Formula; Space group; System; Functional; Remark; Result; measured
marcasite-type RuTe2; Pnnm, No. 58; I replacing Te (I_Te); r²SCAN with HSE06 band edges; -; "donor level (0/+1) above E_v 0.68 eV; donor level (0/+1) below E_c 0.39 eV; acceptor level (-1/0) above E_v 0.97 eV; acceptor level (-1/0) below E_c 0.11 eV"; -
α-Al2O3; R-3c, No. 167; Sn replacing Al (Sn_Al); PBE0; -; "metastable donor level (0/+1) above E_v 6.34 eV; metastable acceptor level (-1/0) above E_v 6.09 eV"; -
ZnCN2(310); I-42d, No. 122; outermost layer Zn, subsurface N, from the bulk band edges; DFT-r2SCAN; -; E_vac − E_VBM 6.3 eV; -
BaDy2PdO5; P4/mbm; (001) surface, ending in half a plane of O over Dy2O, from the bulk band edges; DFT-HSE06; 4f levels left out; E_vac − E_VBM 7.0 eV; -
wolframite-type MgMoO4; P2/c, No. 13; interstitial O (O_i); r²SCAN with HSE06 band edges; -; "double donor level (+1/+2) above E_v 1.12 eV; double donor level (+1/+2) below E_c 2.82 eV; donor level (0/+1) above E_v 1.56 eV; donor level (0/+1) below E_c 2.39 eV; transition level (-2/0) above E_v 3.25 eV; transition level (-2/0) below E_c 0.69 eV"; -
Nd2O2Se; P-3m1, No. 164; -; DFT-r2SCAN; -; atomic volume 20 Å3/atom; volume = 19.12 Å³/atom (diffraction)
clinobarylite (BaBe2Si2O7); -; Si vacancy (V_Si); r²SCAN with HSE06 band edges; further charges may be stable; "zero-phonon line energy E_ZPL for capture of a hole by the defect with charge -3 4.19 eV; reorganization energy for hole capture by the q = -3 defect 2.71 eV; mean energy of the phonons coupled to hole capture by a centre of charge -3 27 meV; S (Huang–Rhys, lower bound) for h⁺ capture at q = -3 100.4; classical barrier for nonradiative hole capture in charge state -3 0.20 eV; PL peak position for radiative hole capture by the -3 charge state 1.48 eV"; -
NaSmSe2; R-3m, No. 166; interstitial Na (Na_i), under the most favorable growth conditions for the defect; r²SCAN+rVV10 with HSE06 band edges; -; "formation energy in the +1 charge state with the Fermi level at the valence band maximum -1.24 eV; formation energy in the 0 charge state with the Fermi level at the valence band maximum 1.26 eV"; -
C15 LaRu2(100); -; outermost layer 2 Ru, subsurface La and, on the other side, outermost layer La, subsurface 2 Ru; DFT-r2SCAN; -; "γ_avg 1.55 J/m2; azimuthally averaged mean surface stress (tensile > 0) 2.1 N/m"; -
K6Si2OS6(11-1); P2_1/c, No. 14; outermost layer a half layer of K, subsurface K, a half layer of K and S, from the bulk band edges; r²SCAN+rVV10; -; E_vac − E_CBM 0.0 eV; -
Hf2Al(110); I4/mcm, No. 140; outermost layer Hf, subsurface 2 Al; DFT-r2SCAN; -; work function φ 3.5 eV; -
VAuAl(101); P4/nmm, No. 129; outermost layer Au, subsurface V; DFT-r2SCAN; -; specific surface energy 1.8 J/m2; -
CsCu2Sc3Te6(710); C2/m, No. 12; outermost layer CuTe, subsurface CsSc3Te4, from the bulk band edges; r²SCAN+rVV10; -; E_vac − E_CBM 4.2 eV; -
BaB2Se4; Cccm, No. 66; B-on-Se antisite defect (B_Se), Wyckoff position 8l (0.25, 0.89, 0); r²SCAN+rVV10 with HSE06 band edges; further charges may be stable; "donor level (0/+1) above E_v 1.66 eV; donor level (0/+1) below E_c 0.88 eV; transition level (-3/0) above E_v 2.50 eV; transition level (-3/0) below E_c 0.04 eV"; -
beta-Ga2O3; C2/m; Li on Ga's site next to Sn on Ga's site; PBE0; -; "E_b (energy released on pairing) for (Li_Ga–Sn_Ga) (q = +2) formed from Li_Ga (q = +1) + Sn_Ga (q = +1) -0.06 eV; E_b (energy released on pairing) for (Li_Ga–Sn_Ga) (q = +1) formed from Li_Ga (q = 0) + Sn_Ga (q = +1) 0.20 eV; E_b (energy released on pairing) for (Li_Ga–Sn_Ga) (q = 0) formed from Li_Ga (q = -1) + Sn_Ga (q = +1) 0.55 eV; E_b (energy released on pairing) for (Li_Ga–Sn_Ga) (q = -1) formed from Li_Ga (q = -2) + Sn_Ga (q = +1) 0.98 eV"; -
zinc-blende GaAs; F-43m; Se on As's site next to Te on As's site; DFT-HSE06; -; E_b (energy released on pairing) for (Se_As–Te_As) (q = +2) formed from Se_As (q = +1) + Te_As (q = +1) -0.28 eV; -
BiGaAl2O6; C2/c; (100) surface, ending in AlO2 over O, from the bulk band edges; DFT-HSE06; -; E_vac − E_CBM 3.5 eV; -
BeSiAsP; I212121; (110) surface, ending in BeSiAs2 over BeSiP2, from the bulk band edges; DFT-HSE06; -; E_vac − E_VBM 5.8 eV; -
CdSi0.625Ge0.375As2; I-42d, No. 122; random-alloy phase; DFT-HSE06; -; theoretical band-gap bowing 0.16 eV; -
AgZrO(AsO4); C2/c; (11-1) surface, ending in Ag over O and, on the other side, ending in O over Zr; DFT-r2SCAN; -; "γ_avg 0.87 J/m2; azimuthally averaged mean surface stress (tensile > 0) -0.2 N/m"; -
Zn2As2O7; C2/c, No. 15; Eu replacing Zn (Eu_Zn), 8f (0.16, 0.32, 0.17), growth conditions giving the lowest defect formation energy; r²SCAN with HSE06 band edges; -; defect formation energy E^f for a mid-gap Fermi level 0.66 eV; -
diamond cubic Si; -; Sn at a substitutional site adjacent to As at a substitutional site (Sn_Si–As_Si); DFT-r2SCAN; -; E_b (energy released on pairing) for (As_Si–Sn_Si) (q = +1) formed from As_Si (q = +1) + Sn_Si (q = 0) 0.14 eV; -
Ga8SbAs7; F-43m, No. 216; O replacing As (O_As), 24g site at (0.0, 0.25, 0.25); r²SCAN with HSE06 band edges; -; "zero-phonon line energy E_ZPL for capture of a hole by the defect with charge 0 0.51 eV; reorganization energy for hole capture by the q = 0 defect 0.12 eV; mean energy of the phonons coupled to hole capture by a centre of charge 0 25 meV; S (Huang–Rhys, lower bound) for h⁺ capture at q = 0 4.9; classical barrier for nonradiative hole capture in charge state 0 0.32 eV; PL peak position for radiative hole capture by the 0 charge state 0.39 eV"; -
AlAs; -; C migration by the interstitial mechanism, zinc-blende, charge 0, unpaired electrons: 2; RPA+ on r²SCAN's orbitals; "The search reached its limit of time before it had tried every likely hop, so a lower path is likelier than usual; If the spin changes on the way, to 0 unpaired electrons, the barrier in r2SCAN could be as low as 0.93 eV; If the spin changes on the way, to 0 unpaired electrons, the barrier in HSE06 could be as low as 0.80 eV"; activation energy for 3D migration 1.49 eV; -